Simulation summary

crystal, symmetry, system, functional, remark, result, observed
Al5As2Sb3, Cm, -, r2SCAN, -, volume 26.7 Å³/atom, -
Pt2S3Se, C2/m, "sheet, 2 layers", rev-vdW-DF2, -, ionization potential 5.88 eV, -
Mn2Pd4SnSb, R-3m, -, PBEsol+DMFT, -, long-time d-shell moment in the paramagnet (maximum over sites) 3.964 Bohr magnetons; largest equal-time local magnetic moment of any d shell 4.040 Bohr magnetons, -
H₂V₂O₅, "C2/m, No. 12", -, r2SCAN+D3(BJ), -, DOS within ~0.2 eV of EF 0.190 states/eV per atom; spin polarization near EF 100 %; highest spin moment of any atom 0.869 Bohr magnetons, -
TaWMo₂, "Imm2, No. 44", -, PBEsol, -, DOS within ~0.4 eV of EF 0.465 states/eV per atom, -
NbW₃S₅Te₃, "P3m1, No. 156", "point defect W_Te⁰ (site 1 of 3), 36-atom cell", HSE03, -, DOS within ~0.4 eV of EF 0.341 states/eV per atom, -
Ti₃MoC₄, "C2/m, No. 12", -, BEEF-vdW, -, DOS within ~0.2 eV of EF 0.337 states/eV per atom, -
VRu, -, "slab cut parallel to the (110) plane, about 13 Å thick, with Pt for the outermost Ru", HISS, -, work function φ 4.84 eV, -
V₄MoIr₅, "P4/mmm, No. 123", -, PBEsol, -, DOS within ~0.2 eV of EF 0.964 states/eV per atom, -
Ge₃Sn₅, "Fmm2, No. 42", -, PBEsol, -, DOS within ~0.4 eV of EF 0.099 states/eV per atom, -
AlSb, "P4₂/mnm, No. 136", -, MACE-MPA-0 (machine-learned potential), -, ΔEf -0.09 eV per atom, "AlSb (F-43m): formation enthalpy -50.4 kJ/mol, or -0.261 eV per atom"
ScCoCuSn, "F-43m, No. 216", "point defect Au_Cu, 1 in 8", HSE06, -, DOS within ~0.4 eV of EF 0.493 states/eV per atom, -
NbPtAu, "Cmcm, No. 63", -, MS1, -, DOS within ~0.2 eV of EF 0.544 states/eV per atom, -
(100) BaPtGa surface, "P4/nmm, No. 129", 4.6 Å film, HSE06, -, work function φ 1.97 eV, -
Zr2NiCu, P21/m, "(010) surface, 8.3 Å film", r2SCAN, -, DOS within ~0.2 eV of EF 0.875 states/eV per atom, -
AgIn₅S₄Se₄, "P-42m, No. 111", "point defect Zr_In (next to 2 S and 2 Se), 1 in 10", AM05, doubtful: it includes the strain energy of another functional's geometry, ΔE_sub -1.00 eV, -
(100) SrCaAg surface, "I4mm, No. 107", 7.6 Å film, LDA, "doubtful: the cells may differ in a second way, such as a distortion that only some of them made, so their differences needn't come from the stated change", work function φ 2.04 eV, -
La₃ZrO, "Pm-3m, No. 221", "point defect v_O⁰, 40-atom cell", PBEsol, -, DOS within ~0.4 eV of EF 1.102 states/eV per atom, -
Ga₇NP₃As₃, "Cm, No. 8", "point defect Sb_P (site 2 of 3), 1 in 9", r2SCAN, -, ΔE_sub 1.11 eV, -
In₂GaSb₃, "Imm2, No. 44", -, PET-OMat-S (machine-learned potential), -, ΔEf -0.11 eV per atom, -
(100) CsSrBi surface, "P4/nmm, No. 129", 11.4 Å film, r2SCAN, -, ionization potential 2.88 eV, -
Mo₂V₂S₇Se, "P1, No. 1", -, r2SCAN+D3(BJ)-ATM, -, DOS within ~0.4 eV of EF 0.514 states/eV per atom, -
MoPt3, Pmmm, "(110) surface, 9.0 Å film", r2SCAN+SOC, -, work function φ 5.35 eV, -
Ca2Pt5P2, P4/mmm, "Y substituting for Ca (16-fold site), 1 in 8", HSE06, -, DOS within ~0.4 eV of EF 0.221 states/eV per atom, -
Fe2Ir, C2/m, "(110) surface, 5.3 Å film", LDA, -, DOS within ~0.2 eV of EF 1.403 states/eV per atom; spin polarization near EF -27.37 %; highest spin moment of any atom 3.092 Bohr magnetons, -
LaAuAl₃Ga₃, "P4mm, No. 99", -, PET-OMAD-S (machine-learned potential), -, transverse elastic wave velocity in the polycrystal 1.834 km/s; elastic-constant Debye temperature TD 228.9 K, -
hexagonal close-packed Ru, -, "point defect Zn_Ru, 1 in 36", r2SCAN+SOC, -, DOS within ~0.4 eV of EF 0.804 states/eV per atom, -
Cs2PbF2Cl2, I4/mmm, "(100) surface, 4.9 Å film", r2SCAN+SOC, -, ionization potential 5.83 eV, -
LaIrSiN, P4/nmm, "Pb substituting for Ir, 1 in 8", r2SCAN+rVV10, -, DOS within ~0.4 eV of EF 0.321 states/eV per atom, -
Rh₇Sn, "Fm-3m, No. 225", "point defect Ge_Sn, 1 in 4", r2SCAN, -, DOS within ~0.4 eV of EF 1.033 states/eV per atom, -
MoRu₄Co, "P-6m2, No. 187", -, PBEsol+DMFT, -, long-time d-shell moment in the paramagnet (maximum over sites) 0.692 Bohr magnetons; largest equal-time local magnetic moment of any d shell 1.766 Bohr magnetons; quasiparticle mass renormalization 1.534, -
baryte (BaSO₄), -, "(001) facet, 10.7 Å film", r2SCAN+D3(BJ), -, calculated band gap 6.15 eV, -